Simulation summary

Within HSE06@PBE, Mg3PAs in Cmme (-1% biaxial strain in the (100) plane) is found to have a theoretical smallest direct gap of 1.405 eV. Within optB88-vdW, Laves phase KBi2 is found to have a bulk modulus of 31 GPa. Sr2Pd5Cd5 in P-6m2 was studied in DFT (PBEsol), where its theoretical band gap equals 0.00 eV. Nb3ZrO8 in I-42m (+1.5% biaxial strain in the (110) plane, other dimensions held) was studied in DFT (PBE), where its theoretical band gap equals 0.00 eV. Within AM05, WC2 in P6222 (remark: doubtful) is found to have a density of states at the Fermi level of 0.313 states/eV per atom. Within DFT (PBEsol), Cu2Fe2AsSb in P4mm is found to have a density of states within about 0.2 eV of the Fermi level of 0.484 states/eV per atom, a spin polarisation near the Fermi level of -1.25 % and a largest spin moment on one atom of 2.300 μB. Within DFT-LDA, TiMoSi4 in Amm2 is found to have a density of states within about 0.2 eV of the Fermi level of 0.574 states/eV per atom. Nb2MoRu9 in P4/mmm was studied in DFT (PBE), where its density of states within about 0.4 eV of the Fermi level equals 1.062 states/eV per atom. Within DFT (PBE), CdI2-type rhodium ditelluride (-1.2% biaxial strain in the (0001) plane) is found to have a volume of 25.9 Å³ per atom. As measured, unstrained RhTe2 (Pa-3) has a volume of 22.27 Å³/atom (diffraction). GaBN2 in P3m1 was studied in r2SCANh, where its theoretical band gap equals 4.59 eV. ordered In0.75Ga0.25As in Cm was studied in PET-OMat-S (machine-learned potential) (remark: without LO-TO splitting), where its highest zone-center phonon frequency equals 229 cm⁻¹. Within HSE06@PBE, chalcopyrite beryllium silicon nitride in I-42d (-0.8% uniaxial strain along [001]) is found to have a theoretical band gap of 4.79 eV. Within DFT (PBE), Ti4Nb3Al9 in P4/mmm (-1% biaxial strain in the (001) plane) is found to have a density of states within about 0.4 eV of the Fermi level of 0.623 states/eV per atom. Ge8SSe4Te3 in Pm (+4.5% uniaxial strain along [010], other dimensions held) was studied in r2SCAN meta-GGA, where its mean electron effective mass equals 0.30 electron masses. Within r2SCAN+rVV10, Pt3S2Se4 in P-3m1 (remark: doubtful) is found to have a density of states within about 0.2 eV of the Fermi level of 0.136 states/eV per atom. TlNbCGe in R3m was studied in DFT (PBE), where its density equals 7.305 g/cm³, its mean distance to the nearest neighbour equals 2.448 Å, its lattice constant a equals 3.341 Å, its lattice constant c equals 26.94 Å and its mean distance from the Tl site to its first shell of neighbours equals 3.039 Å. Ta2NbAl9 in Fmmm was studied in DFT (PBEsol) (remark: doubtful: it includes the strain energy of another functional's geometry), where its formation energy equals -0.36 eV per atom. Within PBE+D3, Zn3Sb2 (trizinc diantimonide) in Pn-3m (remark: doubtful) is found to have a density of states within about 0.2 eV of the Fermi level of 0.260 states/eV per atom. Within PET-OMat-S (machine-learned potential), rock-salt stannous selenide in Fm-3m (+1.5% uniaxial strain along [001], other dimensions held) is found to have an energy relative to the unstrained cell of 2.097 meV/atom and a uniaxial stress, positive in tension of 1.572 GPa. maldonite (Au2Bi) was studied in r2SCAN meta-GGA, where its volume equals 21.8 Å³ per atom. In the lab, it shows a volume of 20.87 Å³/atom (diffraction). Within PBE+D3(BJ), BeBrCl in Ima2 (remark: without LO-TO splitting) is found to have a highest zone-center phonon frequency of 649 cm⁻¹. Within DFT-LDA, CaZnF4 in I41/amd is found to have a theoretical band gap of 4.91 eV. SrCaSn2O6 in P4/mmm was studied in PW91 (remark: doubtful), where its hole mass (harmonic mean over directions) equals 1.061 m_e. Within DFT (PBE), Li2BiNbO6 in R-3 is found to have a volume of 11.6 Å³ per atom. A 2D slab of BN (boron nitride) was studied in DFT (PBEsol), where its ionization potential equals 5.90 eV. Within PBE+U, Li2NiCuO4 in Imma (remark: doubtful: it includes the strain energy of another functional's geometry) is found to have an energy relative to the I-4m2 structure of -100.5 meV/atom. Within r2SCAN+rVV10, Pb2SnTiO6 in Amm2 is found to have a theoretical smallest direct gap of 2.683 eV. Within DFT-LDA, Y2CdP2Br2 in R3m (-0.75% biaxial strain in the (0001) plane) is found to have a theoretical band gap of 0.23 eV. NbSiC2 in P63mc (at 10 GPa) was studied in DFT (PBEsol), where its lowest optical phonon at the zone centre (negative if imaginary) equals 80.96 cm⁻¹. quartz-type aluminum orthoarsenate was studied in DFT (PBEsol), where its static dielectric constant equals 5.3. Within DFT (PBEsol), BaCaTi2O6 in P4/mmm (+1% biaxial strain in the (001) plane) is found to have a mean electron effective mass of 0.56 electron masses. Li4AlTaO6 in Amm2 (+3% biaxial strain in the (100) plane) was studied in DFT (PBEsol), where its hole mass (harmonic mean over directions) equals 2.117 m_e, its energy relative to the unstrained cell equals 6.270 meV/atom and its mean in-plane stress, positive in tension equals 3.364 GPa.